Simulation summary

Calculations on cubic InAuMg (space group No. 216) with DFT-HSE06 yield an atomic volume of 22.6 Å³ per atom.
When unstrained Rh3Ta (Pm-3m) is measured, the volume is 14.38 Å³/atom (diffraction). With DFT (LDA), we obtain for L12 Rh3Ta (space group No. 221) (-2.4% uniaxial strain along [110]) an atomic volume of 13.8 Å³ per atom.
In experiments on YSi2 (P6/mmm), the volume is 17.53 Å³/atom (diffraction). Calculations on ThSi2-type YSi2 (space group No. 141) with HISS yield an atomic volume of 18.9 Å³ per atom.
With HSEsol, we obtain for YAg2Ga2 (space group Fmmm) an atomic volume of 19.2 Å³ per atom.
With DFT-PBEsol, we obtain for cubic PdRhV6 (space group No. 200) an atomic volume of 13.3 Å³ per atom.
With DFT-HSE06, we obtain for tetragonal MoHf2 (space group No. 139) an atomic volume of 20.2 Å³ per atom.
With HISS, we obtain for rhombohedral SnPb2Mg2S5 (space group No. 160) (-1.2% uniaxial strain along [0001]) an atomic volume of 22.3 Å³ per atom.
Calculations on monoclinic Ga3InAs4 (space group No. 6) with CHGNet 0.3.0+D3(BJ) (machine-learned potential) yield an atomic volume of 24.0 Å³ per atom.
With PET-OMat-S (machine-learned potential), we obtain for rhombohedral Zn5CdMgSe7 (space group No. 160) an atomic volume of 24.9 Å³ per atom.
With DFT-PBEsol, we obtain for orthorhombic In3Sc4N7 (space group No. 71) an atomic volume of 11.8 Å³ per atom.
With DFT-r2SCAN, we obtain for Fe2RuAl3 (space group P4/mmm) (remark: doubtful: it relaxed to a cell whose proportions differ from the given one's by over 8%) an atomic volume of 12.8 Å³ per atom.
With MACE-MPA-0 (machine-learned potential), we obtain for hexagonal Sc2O (space group No. 186) an atomic volume of 15.7 Å³ per atom.